Calculated properties

Q: What does GGA-PBEsol give for PdNiSi in P-62m?
A: The electronic DOS in a window of about ±0.2 eV centered on the Fermi energy is 0.239 states/eV per atom.

Task: estimate the GGA-PBEsol result for LiO₂V in R-3m, rhombohedral (-1% strain applied along the [0001] axis).
Answer: cell volume per atom 8.2 Å³/atom

Task: estimate the PET-OMAD-S (machine-learned potential) result for ordered Sr₀.₅Ca₀.₅F₂ in R-3m, rhombohedral (remark: without LO-TO splitting).
Answer: highest optical phonon frequency at Γ 321 cm⁻¹

Q: What does MACE-MPA-0 (machine-learned potential) give for CrO₂S₂Ta in Cmmm, orthorhombic?
A: The isotropic shear modulus μ (Hill approximation) is 65.72 GPa and the aggregate Young's modulus Y (VRH) is 164.1 GPa.

Task: estimate the GGA-PBEsol result for Co₄HfSi₄V in Cmmm, orthorhombic.
Answer: magnetic moment 0.10 μ_B/atom

Q: What does r2SCAN meta-GGA give for ordered Sn₀.₂₅Ge₀.₁₂₅Si₀.₆₂₅ in Cm, monoclinic?
A: The E_f is 0.13 eV per atom.

Measurements on unstrained Bi2Te3 (rhombohedral, R-3m) find a band gap of 0.14 eV (ceramic, 300 K, FTIR optical absorption).
Task: estimate the HSE06@PBE result for Bi₂Te₃ in R-3m, rhombohedral (ε_biax = -1.6% in the (0001) plane).
Answer: calculated electronic band gap 0.62 eV

Q: What does rev-vdW-DF2 give for GeSbScTe₄ in R3m, rhombohedral (ε_biax = -1.6% in the (0001) plane)?
A: The strain perpendicular to the (0001) plane is 1.561 %.

Task: estimate the GGA-PBEsol result for GdHgPb in P63/mmc.
Answer: magnetic moment 2.38 μ_B/atom

Task: estimate the GGA-PBEsol result for rutile-type ZrO2 in P42/mnm.
Answer: hole effective mass (harmonic mean over directions) 1.943 m_e

Q: What does PET-OMAD-S (machine-learned potential) give for SnGe11 in P3m1?
A: The isotropic shear modulus μ (Hill approximation) is 34.54 GPa, the aggregate Young's modulus Y (VRH) is 86.45 GPa, the elastic stiffness constant C11 is 105.3 GPa, the elastic stiffness constant C12 is 35.95 GPa, the elastic stiffness constant C13 is 29.14 GPa and the elastic stiffness constant C33 is 122.8 GPa.

Task: estimate the GGA-PBEsol result for CeHf₃Si₄ in Pm, monoclinic (-0.5% strain applied along the [100] axis).
Answer: cell volume per atom 18.0 Å³/atom

Q: What does GGA-PBE give for ordered In₀.₆Ga₀.₄N in R3m, rhombohedral?
A: The lowest optical phonon frequency at Γ (imaginary shown as negative) is 55.46 cm⁻¹.

Experiment gives CdCu2Se4Sn (I-42m) a volume of 24.26 Å³/atom (diffraction).
Task: estimate the PET-OMat-S (machine-learned potential) result for stannite CdCu₂Se₄Sn.
Answer: cell volume per atom 25.3 Å³/atom

Task: estimate the DFT-LDA result for L10 NiCu in P4/mmm (+4.5% biaxial strain in the (100) plane, other dimensions held).
Answer: mean Fermi velocity ⟨vF⟩ 2.773 10⁵ m/s, strain energy 58.91 meV/atom and average in-plane normal stress (+ tensile, − compressive) 17.36 GPa

Experiment gives unstrained BN (phase not stated) a static permittivity of 4.2 (ceramic, 298 K, at 1 MHz).
Q: What does GGA-PBE give for w-BN in P6₃mc, hexagonal (ε_biax = +3% in the (0001) plane)?
A: The static k value is 7.1.

Q: What does r2SCAN meta-GGA give for fergusonite NbO₄Y in C2/c, monoclinic (remark: doubtful)?
A: The average electron effective mass is 1.64 m_e.

In the lab, unstrained SZn (8-layer polytype, P63mc) shows a volume of 19.71 Å³/atom (diffraction).
Q: What does DFT-LDA give for 8H-SZn (+3% strain applied along the [0001] axis)?
A: The cell volume per atom is 19.2 Å³/atom.

Q: What does MACE-MPA-0 (machine-learned potential) give for CaMnO₂S in P4/mmm, tetragonal?
A: The cell volume per atom is 14.6 Å³/atom.

Q: What does r2SCAN+rVV10 give for Bi₂PbSi in R3m, rhombohedral?
A: The E_f is 0.36 eV per atom.

Q: What does PBEsol0 give for AuO₄Re in I4₁/a, tetragonal?
A: The calculated direct band gap is 3.673 eV.

Task: estimate the GGA-PBEsol result for Ge₂Ru₂Y in I4/mmm, tetragonal.
Answer: E_f -0.67 eV per atom

Q: What does revTPSS give for InGa2Al3Sb6 in Pm (remark: doubtful: it includes the strain energy of another functional's geometry)?
A: The E_f is -0.07 eV per atom.

Task: estimate the PBEsol+D3(BJ) result for AuBiS2 in P3m1.
Answer: electronic DOS in a window of about ±0.2 eV centered on the Fermi energy 0.262 states/eV per atom and mean Fermi velocity ⟨vF⟩ 5.261 10⁵ m/s